We ran r2SCAN on TcC4N3 (R-3c) and found that its crystal density is 3.79 g/cm^3, its energy above the convex hull of competing phases is 829 meV atom⁻¹ and its atomisation energy per atom is 5.60 eV atom⁻¹.
We ran r2SCAN+U+rVV10 on (NO<sub>2</sub>)CoNF<sub>4</sub> (P-1, triclinic) and found that its formation energy from the elements is -1.19 eV atom⁻¹.
When the lithium magnesium sulfide Li<sub>2</sub>MgS<sub>2</sub> (Pmn2<sub>1</sub>, orthorhombic) is calculated with r2SCAN, the net magnetization is 0.00 μ_B/atom.
We ran r2SCAN on the potassium sodium gold hydride K<sub>2</sub>NaAuH<sub>5</sub> (I4/mcm, tetragonal) and found that its V/N is 17.1 A^3/atom.
We ran r2SCAN+U on the lithium niobium vanadium fluoride LiNbVF<sub>6</sub> (P4<sub>2</sub>nm, tetragonal) and found that its V/N is 12.2 A^3/atom.
When pyrite-type platinum diphosphide is calculated with HSE06, the computed min. direct gap is 2.15 eV.
We ran r2SCAN on the lithium nickel boride LiNiB (P6<sub>2</sub>22, hexagonal) and found that its crystal density is 4.36 g/cm^3, its energy above the convex hull of competing phases is 60 meV atom⁻¹, its atomisation energy per atom is 4.41 eV atom⁻¹ and its density of states at the Fermi level is 0.17 per eV per atom.
We ran DFT (r2SCAN) on MnNbO3 (P-1) (start: r²SCAN) and found that its band gap of the r2SCAN starting point for G0W0 is 0.81 eV.
When NaFe<sub>4</sub>Al<sub>8</sub> intermetallic (I4/mmm, tetragonal) is calculated with r2SCAN, the V/N is 14.7 A^3/atom.
We ran r2SCAN on the magnesium nickel oxide MgNi<sub>2</sub>O<sub>4</sub> (I4<sub>1</sub>/amd, tetragonal) and found that its formation energy from the elements is -1.61 eV atom⁻¹.
When CsAs<sub>4</sub>O<sub>6</sub>Cl (P6/mmm, hexagonal) is calculated with an optimally tuned hybrid (PBE-based, with a spin-orbit correction), the computed difference between the minimum direct gap and the fundamental gap with the optimally tuned hybrid functional is 0.21 eV.
When the zirconium hydride Zr<sub>2</sub>H<sub>3</sub> (Ia-3d, cubic) is calculated with PBEsol, the net magnetization is 0.00 μ_B/atom.
When Li<sub>5</sub>Cu<sub>2</sub>O<sub>4</sub>(O<sub>2</sub>)<sub>4</sub> (P2/m, monoclinic) is calculated with PBE, the crystal density is 2.93 g/cm^3, the energy above the convex hull of competing phases is 61 meV atom⁻¹, the atomisation energy per atom is 3.64 eV atom⁻¹ and the density of states at the Fermi level is 0.20 per eV per atom.
When RbKI2 (R-3m) is calculated with HSE06, the computed energy gap is 4.96 eV.
When the bismuth indium gallium oxide Bi<sub>2</sub>InGaO<sub>6</sub> (Cm, monoclinic) is calculated with vdW-DF3-opt2, the crystal density is 7.95 g/cm^3 and the energy above the convex hull of competing phases is 56 meV atom⁻¹.
We ran optB86b-vdW on Ta2TeSe3 (P63mc) and found that its crystal density is 8.77 g/cm^3, its energy above the convex hull of competing phases is 19 meV atom⁻¹ and its density of states at the Fermi level is 1.01 per eV per atom.
When Cs<sub>2</sub>CuSbBr<sub>6</sub> (R3m, rhombohedral) is calculated with HSEsol, the net magnetization is 0.00 μ_B/atom.
We ran a Pourbaix diagram (r2SCAN+U, with tabulated energies of ions and oxides) on Fe2O3 (P-1) (pH: 7) and found that its energy above the Pourbaix hull at pH = 7 and E = 1.23 V is 0.00 eV atom⁻¹, its fraction of atoms, not counting oxygen and hydrogen, that pass into solution or the gas phase at pH 7 and a potential of 1.23 V is 0.0 % and its volume of O-bearing solid corrosion products normalized to the volume of material consumed (pH 7, 1.23 V) is 0.0.
When A15 Nb<sub>3</sub>Pt is calculated with r2SCAN, the formation energy from the elements is -0.46 eV atom⁻¹.
We ran r2SCAN+rVV10 on the cesium silver sulfide CsAg<sub>3</sub>S<sub>2</sub> (C2/m, monoclinic) and found that its crystal density is 6.08 g/cm^3, its energy above the convex hull of competing phases is -16 meV atom⁻¹ and its atomisation energy per atom is 3.25 eV atom⁻¹.
We ran HSE06 on cubic silver tungstate and found that its V/N is 15.0 A^3/atom.
We ran r2SCAN on rubidium auride (Fm-3m, cubic) and found that its V/N is 42.1 A^3/atom. Experimentally, RbAu (Pm-3m) has a volume of 34.41 Å³/atom (293 K, diffraction).
We ran r2SCAN on the strontium platinum silicide SrPtSi<sub>3</sub> (I4mm, tetragonal) and found that its net magnetization is 0.00 μ_B/atom.
When rubidium hexafluorobismuthate (Fm-3m, cubic) is calculated with G₀W₀@r2SCAN, before the exciton, the computed G0W0 band gap without excitonic effects is 8.54 eV.